Simulation summary

[PET-OMat-S (machine-learned potential)] HfCoNiSi3 in R3m, at 8 GPa (remark: without LO-TO splitting): highest-frequency Γ mode without LO–TO splitting = 368 cm-1
[PBEsol] tetragonal AgAu₅In₂ in I4/mmm (remark: without LO-TO splitting): highest-frequency Γ mode without LO–TO splitting = 153 cm-1
[MACE-MPA-0 (machine-learned potential)] monoclinic LaAuSO₂ in P2₁, -3.6% equibiaxial strain in (001), other strain components zero (remark: without LO-TO splitting): highest-frequency Γ mode without LO–TO splitting = 552 cm-1
[HSE06] SrBiS2Cl in C2/m (remark: without LO-TO splitting): highest-frequency Γ mode without LO–TO splitting = 309 cm-1
[PBEsol] cubic CaCl₂ in Fm3̄m (remark: without LO-TO splitting): highest-frequency Γ mode without LO–TO splitting = 195 cm-1
[PBEsol] half-Heusler TiCoSb in F-43m, +0.75% biaxial strain in the (001) plane (remark: without LO-TO splitting): highest-frequency Γ mode without LO–TO splitting = 262 cm-1 [experiment: unstrained TiCoSb (half-Heusler, F-43m): highest zone-centre phonon = 264 cm⁻¹ (300 K, Raman spectroscopy)]
[r2SCAN] cubic WRu₂Cu in Fm3̄m (remark: without LO-TO splitting): highest-frequency Γ mode without LO–TO splitting = 223 cm-1
[HSE06] cubic Ti₃ZnC in Pm3̄m (remark: without LO-TO splitting): highest-frequency Γ mode without LO–TO splitting = 733 cm-1